Calculated properties

Q: What does HSE give for a (112̄0)-oriented surface of Au1 Cl2 K1 (P6₃/mmc) (t_film = 12.4 Å)?
A: The calculated band gap is 4.78 eV.

Task: estimate the GGA-PBEsol result for a (110)-oriented film of Al2 In1 Ni3 (around 8 Å in thickness, indices relative to the ordered structure's axes, outermost Al exchanged for Si).
Answer: calculated band gap 0.00 eV

Q: What does GGA-PBEsol give for Hg2As3Br (C2/c)?
A: The calculated band gap is 0.85 eV.

Task: estimate the GAM result for VF₃ (vanadium(III) fluoride) (Pnma).
Answer: calculated band gap 0.00 eV

Q: What does DFT-LDA give for a (001)-oriented surface of Ag1 Sr2 (Pnma) (t_film = 11.1 Å)?
A: The calculated band gap is 0.00 eV.

Q: What does rev-vdW-DF2 give for ordered Cs₀.₅K₀.₅NaSe₀.₅Te₀.₅ (P4mm)?
A: The calculated band gap is 1.96 eV.

Q: What does HSE give for a (110)-oriented surface of Ga3 Mn1 Ni2 (P4/mmm) (t_film = 3.9 Å)?
A: The calculated band gap is 0.00 eV.

Task: estimate the HSE result for a (100)-oriented surface of Ir1 Y3 (Pnma) (t_film = 3.6 Å).
Answer: calculated band gap 0.00 eV
When bulk Ir1 Y3 (Pnma) is measured, the band gap is 0 eV (metallic, no gap).

Task: estimate the HSE result for a (110)-oriented surface of Ir1 Mg1 Ru1 Ta1 (F4̄3m) (t_film = 15.4 Å).
Answer: calculated band gap 0.00 eV

Task: estimate the HSE result for a (112̄0)-oriented surface of Ag2 Ca2 Ge2 La1 (R3̄m) (t_film = 4.6 Å).
Answer: calculated band gap 0.00 eV

Q: What does HSE give for a (112̄0)-oriented surface of Ir3 Pt1 (R3̄m) (t_film = 5.5 Å)?
A: The calculated band gap is 0.00 eV.

Task: estimate the HSE result for a (101)-oriented surface of ordered Mg₀.₂Zn₀.₈Zr (P4/mmm) (t_film = 6.5 Å).
Answer: calculated band gap 0.00 eV

Q: What does HSEsol give for a (001)-oriented surface of Ca1 In4 Ir1 (Pmma) (t_film = 14.9 Å)?
A: The calculated band gap is 0.00 eV.

Q: What does GGA-PBEsol give for Ba2 Li2 S5 Th1 (C2/m)?
A: The calculated band gap is 1.62 eV.

Task: estimate the DFT-LDA result for a (100)-oriented surface of Ca1 Pb4 S5 (Immm) (t_film = 8.3 Å).
Answer: calculated band gap 1.50 eV

Q: What does GGA-PBEsol give for a (110)-oriented surface of B3 W4 (C2/m) (t_film = 11.8 Å)?
A: The calculated band gap is 0.00 eV.

Task: estimate the HSE result for a (001)-oriented surface of alpha-cristobalite silica (P4₁2₁2) (t_film = 5.3 Å).
Answer: calculated band gap 5.25 eV
As measured, bulk SiO2 (quartz, P3121) has a band gap of 9.0 eV (approximate).

Task: estimate the HISS+SOC result for CuAlSe₂ (copper aluminum diselenide) (C2).
Answer: calculated band gap 2.25 eV
In the lab, CuAlSe2 (chalcopyrite, I-42d) shows a band gap of 2.7 eV (298 K).

Task: estimate the HSE result for a (010)-oriented surface of Ni₂Si (dinickel silicide) (Pmmn) (t_film = 5.6 Å).
Answer: calculated band gap 0.00 eV
In the lab, bulk Ni2Si (Pnma) shows a band gap of 0 eV (metallic, no gap).

Q: What does r²SCAN+rVV10 give for a (101̄0)-oriented surface of PbSe (lead selenide) (P6₃/mmc) (t_film = 14.6 Å)?
A: The calculated band gap is 0.46 eV.
Experimentally, bulk PbSe (Fm-3m) has a band gap of 0.27 eV (powder, diffuse reflectance).

Task: estimate the DD-r²SCANH result for LiNbO3-type ZnTiO3 (R3c).
Answer: calculated band gap 4.72 eV
In experiments on ZnTiO3 (R-3), the band gap is 3.1 eV.

Task: estimate the rVV10 result for a sheet of ScTeSe4 (C2/m) (2 layers).
Answer: calculated band gap 0.00 eV

Task: estimate the HSE result for a (311)-oriented surface of Cu3 Sn1 (Pm3̄m) (t_film = 10.3 Å).
Answer: calculated band gap 0.00 eV
In experiments on bulk Cu3 Sn1 (Cmcm), the band gap is 0 eV (metallic, no gap).

Task: estimate the HSE result for a (010)-oriented surface of Au3 Mg2 Y3 Zn1 (Amm2) (t_film = 13.0 Å).
Answer: calculated band gap 0.00 eV